- Ti₄AlGeN₂ (P6̄m2, no. 187), (112̄0) facet, 6.0 Å film: HSE06 average DOS within approximately ±0.2 eV of the Fermi level 0.349 states/eV per atom
- PdAu (Pmma, no. 51), (100) facet, 4.7 Å film: EAM (force field) γ_surf 1.18 J m⁻²
- Sr₂MgIr₃Sb₄ (P4̄m2, no. 115), neutral antimony on the iridium site (4-fold site), 30-atom cell: r²SCAN+SOC average DOS within approximately ±0.4 eV of the Fermi level 0.375 states/eV per atom
- MgCdZnSe3 (P3m1), (11-20) surface, 6.2 Å film: HSE06 calculated bandgap energy 2.88 eV
- InGa₃As₂Sb₂ (Cmm2, no. 35), neutral indium on the gallium site (site 2 of 2), 32-atom cell, from the pure elements: PBEsol formation energy E_f 0.18 eV
- Ta₂W₂SSe₇ (P3m1, no. 156): rVV10 average DOS within approximately ±0.4 eV of the Fermi level 0.386 states/eV per atom
- MgPb2SnSe4 (C2/m), (010) surface, 8.3 Å film: r2SCAN average nearest-neighbor distance ⟨dNN⟩ 2.703 Å, film thickness (nucleus to nucleus) 6.736 Å, minimum distance between any two atoms 2.589 Å
- Sr2Ta2O7 (Cmcm), Br substituting for O (site 4 of 5), 1 in 28: HSE06 (remark: doubtful: the cell isn't fully relaxed) substitution energy E_sub 4.51 eV
- TaSi₃C₄ (Amm2, no. 38), neutral lithium interstitial, 32-atom cell, from the pure elements: r2SCAN formation energy E_f 1.09 eV
- RuWO₅ (Pmma, no. 51), neutral oxygen-site vacancy (next to 2 O, 1 Ru and 2 W), 28-atom cell: r²SCAN+rVV10 average DOS within approximately ±0.4 eV of the Fermi level 0.234 states/eV per atom
- Cs₂AgFeCl₆ double perovskite, (110) facet, 7.1 Å film: PBEsol (remark: not the ground state) calculated bandgap energy 0.31 eV; vs experimental value: bulk Cs2AgFeCl6 (Fm-3m): band gap 1.55 eV
- Ge₁₁Si (Pm, no. 6): GFN1-xTB (tight binding) calculated HOMO-LUMO gap 0.000 eV